{"compound": "LiCu2O2", "space_group": "C2/m", "method": "DFT (r2SCAN)", "volume [Å³ per atom]": 10.0}
{"compound": "Li6Zn4O7", "space_group": "R3", "method": "DFT (r2SCAN)", "energy of formation [eV per atom]": -1.80}
{"compound": "LiFe2VO6", "space_group": "R3", "method": "r2SCAN+U", "computed least direct gap [eV]": 1.97}
{"compound": "Co3ZnH", "space_group": "Pm-3m", "method": "DFT (PBEsol)", "computed band gap [eV]": 0.00}
{"compound": "Li2La2Ti3O10", "space_group": "I4/mmm", "method": "DFT (r2SCAN)", "volume [Å³ per atom]": 11.5}
{"compound": "NiMnS2", "space_group": "R3m", "method": "r2SCAN+rVV10", "largest atomic moment [μB]": 3.93, "magnetisation [T]": 0.52, "lead of parallel spins over the best other order [meV per magnetic atom]": 9}
{"compound": "USbTe", "space_group": "P4/nmm", "method": "r2SCAN+rVV10", "density [g/cm³]": 9.36, "energy above competing phases [meV/atom]": -137, "cohesive energy [eV/atom]": 4.69, "states at Fermi level [per eV per atom]": 0.63}
{"compound": "Sc2Ni3Si", "space_group": "P63/mmc", "method": "DFT (r2SCAN)", "volume [Å³ per atom]": 13.6}
{"compound": "RbAg4As2", "space_group": "P63/mmc", "method": "r2SCAN+rVV10", "density [g/cm³]": 6.95, "energy above competing phases [meV/atom]": 81, "cohesive energy [eV/atom]": 2.93, "states at Fermi level [per eV per atom]": 0.26}
{"compound": "LiAl(CO3)2", "space_group": "R-3", "system": "compare: mixture", "method": "DFT (PBEsol)", "volume in PBEsol [Å³ per atom]": 8.70, "formation energy in PBEsol [eV per atom]": -2.021}
{"compound": "SrIn4", "space_group": "C2/m", "method": "DFT (PBE)", "volume [Å³ per atom]": 29.4}
{"compound": "Gd4Ir3", "space_group": "I-43d", "method": "DFT (PBE)", "energy of formation [eV per atom]": -0.70}
{"compound": "YNiIr", "space_group": "Imma", "method": "DFT (r2SCAN)", "shear modulus [GPa]": 65, "Young's modulus [GPa]": 172}
{"compound": "Na3WO3F3", "space_group": "R3", "method": "r2SCAN+rVV10", "bulk modulus [GPa]": 56}
{"compound": "ScMgCo4", "space_group": "F-43m", "method": "DFT (r2SCAN)", "density [g/cm³]": 6.28, "energy above competing phases [meV/atom]": -15, "cohesive energy [eV/atom]": 4.27, "states at Fermi level [per eV per atom]": 1.03}
{"compound": "KBa2CuO3", "space_group": "P4/mmm", "method": "DFT (PBE)", "energy of formation [eV per atom]": -1.86}
{"compound": "TlMnO(OH)3", "space_group": "P-1", "method": "r2SCAN+U+rVV10", "energy of formation [eV per atom]": -1.24}
{"compound": "Na4WO5", "space_group": "C2/c", "method": "DFT (PBE)", "net moment [μB per atom]": 0.00}
{"compound": "HfNiPdZn", "space_group": "P4/nmm", "method": "DFT (r2SCAN)", "density [g/cm³]": 11.50, "cohesive energy [eV/atom]": 4.69, "states at Fermi level [per eV per atom]": 0.602}
{"compound": "ScTi3B5O", "space_group": "Cmcm", "system": "spin-unpolarized", "method": "DFT (r2SCAN)", "energy of formation [eV per atom]": -1.47}
{"compound": "Li2Fe2NbO6", "space_group": "P1", "method": "r2SCAN+U", "net moment [μB per atom]": 0.00}
{"compound": "Tl4Au5Te4", "space_group": "P-1", "method": "DFT (PBEsol)", "density [g/cm³]": 10.62, "states at Fermi level [per eV per atom]": 0.17}
{"compound": "Na3BO3", "space_group": "P21/m", "method": "a learned potential, on a structure that the potential relaxed and DFT didn't", "volume by a learned potential, on a structure that it relaxed and DFT didn't [Å³ per atom]": 11.95, "formation energy by a learned potential, on a structure that it relaxed and DFT didn't [eV per atom]": -2.188, "energy above rivals by a learned potential, on a structure that it relaxed and DFT didn't [meV per atom]": 42, "measured": "Na3BO3 (P21/c): volume = 12.18 Å³/atom (diffraction)"}
{"compound": "ZnGe5As2", "space_group": "P-4m2", "method": "r2SCAN+rVV10", "remark": "the crystal is unstable", "energy given off on taking up O2 [eV per molecule]": 5.75}
{"compound": "CsCrCl3", "space_group": "Cc", "method": "r2SCAN+U+rVV10", "largest altermagnetic splitting [eV]": 0.09, "mean altermagnetic splitting [eV]": 0.032, "lead of the best altermagnetic order over the best other [meV per magnetic atom]": 15.6}
{"compound": "HgCr2O4", "space_group": "Fd-3m", "method": "hybrid DFT (HSE06)", "computed band gap [eV]": 2.40}
{"compound": "WMnB", "space_group": "Pnma", "method": "DFT (r2SCAN)", "density [g/cm³]": 12.99, "cohesive energy [eV/atom]": 6.15, "states at Fermi level [per eV per atom]": 0.303}
{"compound": "LiZrNi2H6", "space_group": "P4/mmm", "method": "DFT (PBEsol)", "volume [Å³ per atom]": 7.2}
{"compound": "Rb2ZnF4", "space_group": "Pnma", "method": "r2SCAN+rVV10", "volume [Å³ per atom]": 18.2}
{"compound": "Ca4YSbAs2", "space_group": "I4/mcm", "method": "DFT (PBE)", "net moment [μB per atom]": 0.00}
{"compound": "wurtzite InP", "space_group": "P63mc", "method": "DD-r2SCANH with spin-orbit coupling", "computed band gap [eV]": 1.55, "measured": "InP (P63mc): band gap = 1.42 eV (nanostructure, 300 K, photoluminescence)"}
{"compound": "LiSiBO4", "space_group": "P3121", "method": "DFT (r2SCAN)", "electronic permittivity by r2SCAN": 2.54}